## cubic SnS₂ (#227), (001) surface, t_film = 5.2 Å
hybrid DFT (HSE06) results
electron affinity: 4.27 eV
experimental value: SnS2 (2H polytype, hexagonal layered, P-3m1): electron affinity = 4.16 eV (single crystal, (001) face, 300 K, IPES and XPS secondary electron cut-off)

## rhombohedral MgSiN₂ (#166), zinc replacing magnesium, 1 in every 7 substituted
vdW-DF-cx results
remark: doubtful: it includes the strain energy of another functional's geometry
substitution energy: 1.89 eV

## Sr4Nb2TiPbO12 (P4/mmm)
DFT (PBE) results
remark: doubtful: the cell and its end members may not have kept one structure
energy of mixing ΔE_mix (reference states: Sr₂NbTiO₆ and Sr₂NbPbO₆, both in space group P4/mmm): 0.359 meV per atom

## ZrHfO4 (P-4m2)
PBE0 results
computed widest DOS gap near the Fermi level EF: 6.728 eV
computed E_gap (HOMO-LUMO): 6.728 eV

## orthorhombic BaZnOS (#63)
DFT (r2SCAN) results
unit cell dimension a: 3.954 Å
unit cell dimension b: 12.90 Å
c-axis length: 6.125 Å
experimental value: a = 3.962, b = 12.854, c = 6.117 Å (240 K, diffraction, on the paper's own axes)

## rhombohedral ordered Ge₀.₁₂₅Si₀.₈₇₅ (#146)
DFT (PBEsol) results
unit cell dimension a: 9.392 Å
c-axis length: 5.745 Å
calculated density: 3.056 g cm⁻³
mean NN distance: 2.351 Å
mean Ge–neighbor distance (4 nearest neighbors): 2.413 Å

## monoclinic HfZrSn₂S₈ (#6), isolated sheet, layer number N = 1
r2SCAN+D3(BJ)-ATM results
VBM depth below vacuum: 6.93 eV

## rock-salt LuSe (Fm-3m), Y substituting for Lu, 1 in 16
DFT (PBE) results
N(E) within ~0.4 eV of EF: 0.500 states/eV per atom